DFT results

- ordered GaP0.4As0.4Sb0.2 (Cm): GFN1-xTB (tight binding) average volume per atom 24.2 Å³ per atom
- LiZn3B (P6/mmm): MACE-MPA-0 (machine-learned potential) average volume per atom 14.5 Å³ per atom
- InSe, two-dimensional crystal: WC (remark: without LO-TO splitting) maximum zone-center phonon frequency (no LO-TO splitting) 233 cm-1
- K3TeF (Pm-3m), -2.4% biaxial strain in the (001) plane: TASK average electron effective mass 0.45 m₀
- B2 TiRu (Pm-3m): DFT (LDA) formation energy from the elements -0.79 eV atom⁻¹ [lab value: formation enthalpy -154 kJ/mol, or -0.798 eV per atom (by calorimetry)]
- Cr3NiBi4 (P-3m1): DFT-r2SCAN formation energy from the elements 0.10 eV atom⁻¹
- RuIrGe (P63/mmc): DFT-PBEsol ρ 14.56 g cm⁻³, mean nearest-neighbour distance 2.525 angstrom, cell parameter a 4.238 angstrom, lattice constant c 5.364 angstrom, Ru-site bond length averaged over the 3 nearest neighbours 2.447 angstrom
- ordered Ba0.5Ca0.5TiO3 (Amm2): B3LYP calculated direct band gap 4.542 eV
- SbTe4 (P4/mcc), ε_biax = +0.8% in the (001) plane: PET-OMat-S (machine-learned potential) strain energy 1.021 meV/atom, mean biaxial stress (tension positive) 0.564 GPa
- 1T-SnS2, +1.8% [1-100]/[0001] shear strain: r²SCAN+rVV10 calculated VBM–CBM gap 1.74 eV [lab value: unstrained SnS2 (P-3m1): band gap 2.2 eV (298 K, direct)]
- SrAl2TiO6 (Imm2), ε_biax = -2% in the (010) plane: rigid-ion Morse (force field) strain energy 9.152 meV/atom, mean biaxial stress (tension positive) -7.139 GPa
- ordered Zr0.5Ti0.5N (R-3m): LAK average volume per atom 11.1 Å³ per atom
- TlAlPAs (R3m): PET-OMat-S (machine-learned potential) formation energy from the elements -0.13 eV atom⁻¹
- C (Fmmm), -1% uniaxial strain along [100]: optB88-vdW average volume per atom 8.7 Å³ per atom [lab value: unstrained C (Fmmm): volume 8.74 Å³/atom (diffraction)]
- B2 RuAl (Pm-3m), uniaxial [111] strain of +2%: DFT-r2SCAN (remark: without LO-TO splitting) maximum zone-center phonon frequency (no LO-TO splitting) 329 cm-1
- Zr3V3C4 (P3m1): DFT-PBEsol ρ 6.110 g cm⁻³, mean nearest-neighbour distance 2.124 angstrom, cell parameter a 3.140 angstrom, lattice constant c 15.10 angstrom, average distance from the V site to the atoms in its nearest-neighbour shell 2.087 angstrom
- LiNi2SnF9 (Cccm): PBE+U formation energy from the elements -2.56 eV atom⁻¹
- NbWS2Se2 (P-6m2), +2% biaxial strain in the (0001) plane: optB88-vdW average volume per atom 21.1 Å³ per atom
- ferroelectric LiNbO3: DFT-PBE average volume per atom 11.0 Å³ per atom [lab value: volume 10.62 Å³/atom (diffraction)]
- TaO2F (P42/mmc): HSE06@PBE calculated direct band gap 4.354 eV [lab value: TaO2F (Pm-3m): optical gap 4.1 eV (powder, diffuse reflectance)]
- Cu2Se (R-3m): PET-OMat-S (machine-learned potential) average volume per atom 21.4 Å³ per atom [lab value: Cu2Se (F-43m): volume 16.60 Å³/atom (diffraction)]
- TaMnSb (Pnma): DFT-PBE calculated k-mesh bandgap (can be wider than the actual bandgap, values under 0.1 eV given as 0) 0.00 eV
- ordered In0.5Al0.5As (P3m1): DFT-r2SCAN θ_D^el 306.0 K
- 1T-GeSe2, lattice parameters set to SnSe2 values: LDA (VWN) (remark: doubtful) DOS near E_F (about ±0.2 eV) 0.366 states/eV per atom